{"formula": "Mo₂Si", "sg": "I4/mcm", "xc": "r2SCAN meta-GGA", "density of states within about 0.4 eV of the Fermi energy [states/eV per atom]": 0.689, "largest normal-mode wavenumber at the simulation cell's Brillouin-zone center [cm⁻¹]": 474.5}
{"formula": "SrNi₂Si₂N", "sg": "Fmmm", "xc": "PBEsol+DMFT", "largest long-lived d-shell local moment in the paramagnetic state [Bohr magnetons]": 0.060, "largest instantaneous d-electron local moment [Bohr magnetons]": 0.973, "m*/m_band": 1.165}
{"formula": "HgZn₂S₂Se", "sg": "Imm2", "xc": "r2SCAN meta-GGA", "lowest optical phonon frequency at Γ (imaginary shown as negative) [cm⁻¹]": 28.72}
{"formula": "ScBiS2", "sg": "C2/c", "xc": "MACE-MPA-0 (machine-learned potential)", "lowest optical phonon frequency at Γ (imaginary shown as negative) [cm⁻¹]": 29.85}
{"formula": "MgBe4SSe4", "sg": "I-4m2", "xc": "HSE06 hybrid DFT", "computed E_g^dir [eV]": 3.539}
{"formula": "BaSrZnP₂", "sg": "Cmc2₁", "xc": "HSE06 hybrid DFT", "remark": "without LO-TO splitting", "highest phonon wavenumber at q = 0 (without LO–TO splitting) [cm⁻¹]": 276}
{"formula": "Co₄RuWSi₄", "sg": "Cmmm", "xc": "DFT-LDA", "density of states within about 0.4 eV of the Fermi energy [states/eV per atom]": 0.910}
{"formula": "cesium dichloroiodide (CsICl₂)", "sg": "P6₃/mmc", "xc": "HSE06 hybrid DFT", "computed VBM–CBM gap [eV]": 3.60}
{"formula": "NaLi₂As", "sg": "Fm3̄m", "xc": "vdW-DF-cx", "volume per atom [A^3/atom]": 17.0}
{"formula": "PdCu₃", "sg": "P6₃/mmc", "xc": "mBEEF", "computed VBM–CBM gap [eV]": 0.00, "observed": "PdCu3 (Fm-3m): band gap 0 eV (a metal, no gap)"}
{"formula": "xenotime-type lutetium phosphate", "xc": "r2SCAN+D4", "volume per atom [A^3/atom]": 11.4, "observed": "volume 11.44 Å³/atom (298 K, diffraction)"}
{"formula": "RbMgAgTe₂", "sg": "I4̄m2", "xc": "PET-OMat-S (machine-learned potential)", "C44 [GPa]": 5.22, "Hill-averaged Poisson ratio": 0.313, "isotropic aggregate V_P [km/s]": 2.506, "polycrystalline transverse sound velocity [km/s]": 1.306, "θ_D from the mean sound velocity [K]": 135.6}
{"formula": "strontium orthosilicate (Sr₂SiO₄)", "sg": "I4/mmm", "xc": "LDA (VWN)", "computed E_g^dir [eV]": 4.481}
{"formula": "Ag4SeS3", "sg": "Pm", "xc": "DFT (PBEsol)", "density of states within about 0.4 eV of the Fermi energy [states/eV per atom]": 0.381, "largest normal-mode wavenumber at the simulation cell's Brillouin-zone center [cm⁻¹]": 293.5}
{"formula": "HfPtSi", "sg": "Imm2", "xc": "r2SCAN meta-GGA", "volume per atom [A^3/atom]": 16.5, "observed": "HfPtSi (Pnma): volume 15.91 Å³/atom (diffraction)"}
{"formula": "RbK₂LaBr₆", "sg": "R3", "case": "+1% (0001) biaxial strain, out-of-plane dimension fixed", "xc": "r2SCAN meta-GGA", "remark": "without LO-TO splitting", "highest phonon wavenumber at q = 0 (without LO–TO splitting) [cm⁻¹]": 156}